Computed values

formula	symmetry	system	method	remark	result	experiment
RuNiAgAl2	I4mm	(110) surface, 8.4 Å film	GGA-PBEsol	-	γ_surf 1.90 J/m²	-
Janus SnSSe	-	2D slab, 1-layer	HSE06@PBE	doubtful	EA 4.85 eV	-
Ga₆N₂As₃Sb	Cm, #8	-	DFT-LDA	-	mean density of states in a window of roughly ±0.4 eV centred on EF 0.130 states/eV per atom	-
PbSnTe₂ (112̄0)	R3̄m, #166	9.0 Å thin film	GGA-PBEsol	-	EA 3.98 eV	-
B2 NiMn	-	-	GGA-PBE	-	mean density of states in a window of roughly ±0.2 eV centred on EF 0.761 states/eV per atom; Fermi velocity averaged over the Fermi surface 3.468 10⁵ m/s; spin polarization near EF -65.39 %; largest local spin magnetic moment μ_spin 3.349 μB	-
zinc-blende gallium antimonide	-	-	MACE-MPA-0 (machine-learned potential)	-	cell volume per atom 29.8 Å³/atom	-
monoclinic KO3Cl	P21/m	(010) surface, 11.2 Å film	HSE06@PBE	-	calculated band-gap energy 6.89 eV	bulk KO3Cl (P21/m): band gap = 8.0 eV (reflection and photoemission yield spectra)
wurtzite cadmium telluride	P6₃mc, #186	neutral Cd vacancy defect, Te-rich environment, 36 atoms per supercell	r2SCAN+D3(BJ)	doubtful: it includes the strain energy of another functional's geometry	E_f 1.76 eV	-